| formula | space group | case | theory | remark | result | lab value |
|---|---|---|---|---|---|---|
| NbVP | P31m | Mo substituting for V, 1 in 9 | r2SCAN | - | density of electronic states g(E) within roughly 0.4 eV on either side of the Fermi level 0.525 states/eV per atom | - |
| TiMo$_6$Al | #200 | $\mathrm{Si_{Al}}$ defect, site fraction 1/4 | PBEsol | - | density of electronic states g(E) within roughly 0.4 eV on either side of the Fermi level 0.688 states/eV per atom | - |
| TaSi$_2$ | #153 | $\mathrm{Bi_{Si}}$ defect, site fraction 1/18 | PBEsol | - | density of electronic states g(E) within roughly 0.4 eV on either side of the Fermi level 0.310 states/eV per atom | - |
| CaLaPd2As2 | P-3m1 | - | r²SCAN+SOC | - | density of electronic states g(E) within roughly 0.4 eV on either side of the Fermi level 0.316 states/eV per atom | - |
| CrPd$_5$P | #123 | neutral $\mathrm{V_{P}}$ defect, 28-atom supercell | PBEsol | - | density of electronic states g(E) within roughly 0.4 eV on either side of the Fermi level 0.846 states/eV per atom; spin polarization around the Fermi energy 54.98 %; net μ$_{spin}$ per cell 11.58 μB; largest atomic spin magnetic moment 2.911 μB | - |
| ordered ScSe$_{0.5}$S$_{0.5}$ | #194 | $\mathrm{Br_{Se}}$ defect, site fraction 1/8 | PBEsol | - | density of electronic states g(E) within roughly 0.4 eV on either side of the Fermi level 0.409 states/eV per atom | - |
| AgZn$_7$Ga$_4$ | #164 | $\mathrm{Li_{Ag}}$ defect, site fraction 1/4 | PBEsol | - | density of electronic states g(E) within roughly 0.4 eV on either side of the Fermi level 0.278 states/eV per atom | - |
| Sr2Au4Ga3Ge | C222 | - | PBEsol | doubtful: it relaxed to a cell whose proportions differ from the given one's by over 8% | density of electronic states g(E) within roughly 0.4 eV on either side of the Fermi level 0.413 states/eV per atom | - |
| Ba$_3$Sr$_3$La$_2$In$_8$ | #139 | - | r²SCAN+SOC | - | density of electronic states g(E) within roughly 0.4 eV on either side of the Fermi level 0.601 states/eV per atom | - |
| Rh$_6$BSn$_4$ | #194 | $\mathrm{Ga_{B}}$ defect, site fraction 1/4 | HSE06 | - | density of electronic states g(E) within roughly 0.4 eV on either side of the Fermi level 0.199 states/eV per atom | - |
| Y$_3$PdAg$_2$ | #164 | $\mathrm{Cd_{Pd}}$ defect, site fraction 1/6 | HISS | - | density of electronic states g(E) within roughly 0.4 eV on either side of the Fermi level 0.537 states/eV per atom | - |
| Ta$_3$WTi$_2$C$_6$ | #2 | neutral $\mathrm{V_{Ta}}$ defect (site 2 of 2), 24-atom supercell | HSE03+SOC | - | density of electronic states g(E) within roughly 0.4 eV on either side of the Fermi level 0.226 states/eV per atom | - |
| TbC3O6H3 | R3m | - | BEEF-vdW | - | density of electronic states g(E) within roughly 0.4 eV on either side of the Fermi level 0.292 states/eV per atom; spin polarization around the Fermi energy -99.96 %; largest atomic spin magnetic moment 5.785 μB | ordered moment 8.86 μB (for Tb, 1.5 K, neutron powder diffraction in a 3 T field) |
| TiO | P-62m | Ni substituting for Ti (6-fold site), 1 in 18 | r2SCAN | - | density of electronic states g(E) within roughly 0.4 eV on either side of the Fermi level 0.199 states/eV per atom; spin polarization around the Fermi energy 3.12 %; net μ$_{spin}$ per cell 1.251 μB; largest atomic spin magnetic moment 1.098 μB | - |
| Y$_2$Rh$_3$Ge | #166 | $\mathrm{La_{Y}}$ defect, site fraction 1/8 | HSE06 | - | density of electronic states g(E) within roughly 0.4 eV on either side of the Fermi level 0.390 states/eV per atom | - |
| NiAs-type NiS | - | -1.5% biaxial strain in the (0001) plane | LDA | - | density of electronic states g(E) within roughly 0.4 eV on either side of the Fermi level 0.660 states/eV per atom | - |
| Sr$_4$SnP | #123 | - | PBEsol | - | density of electronic states g(E) within roughly 0.4 eV on either side of the Fermi level 0.413 states/eV per atom | - |
| Pd$_5$AgSe | #123 | $\mathrm{Pt_{Pd}}$ defect (12-fold site), site fraction 1/20 | LDA | - | density of electronic states g(E) within roughly 0.4 eV on either side of the Fermi level 0.606 states/eV per atom | - |
| Th5Pb3 | P63/mcm | - | HSE03 | - | density of electronic states g(E) within roughly 0.4 eV on either side of the Fermi level 0.618 states/eV per atom | - |
| ordered CaMg$_{1.5}$Zn$_{0.5}$ | #166 | - | r2SCAN | - | density of electronic states g(E) within roughly 0.4 eV on either side of the Fermi level 0.603 states/eV per atom | - |
| Ca$_2$Ir$_2$GaGe | #99 | - | LDA | - | density of electronic states g(E) within roughly 0.4 eV on either side of the Fermi level 0.446 states/eV per atom | - |
| VNi$_6$In | #123 | - | rVV10 | doubtful: the average over energy may be far from the value at the Fermi level itself, and can even change the other way | density of electronic states g(E) within roughly 0.4 eV on either side of the Fermi level 0.692 states/eV per atom | - |
| VSe$_2$ | #194 | - | rVV10 | - | density of electronic states g(E) within roughly 0.4 eV on either side of the Fermi level 0.567 states/eV per atom; spin polarization around the Fermi energy -2.52 %; largest atomic spin magnetic moment 0.908 μB | - |
| Ti2Co3Al | P4/mmm | neutral Co vacancy (next to 4 Al and 4 Ti), 24-atom cell | LDA | - | density of electronic states g(E) within roughly 0.4 eV on either side of the Fermi level 1.012 states/eV per atom; spin polarization around the Fermi energy 1.84 %; net μ$_{spin}$ per cell 1.153 μB; largest atomic spin magnetic moment 0.268 μB | - |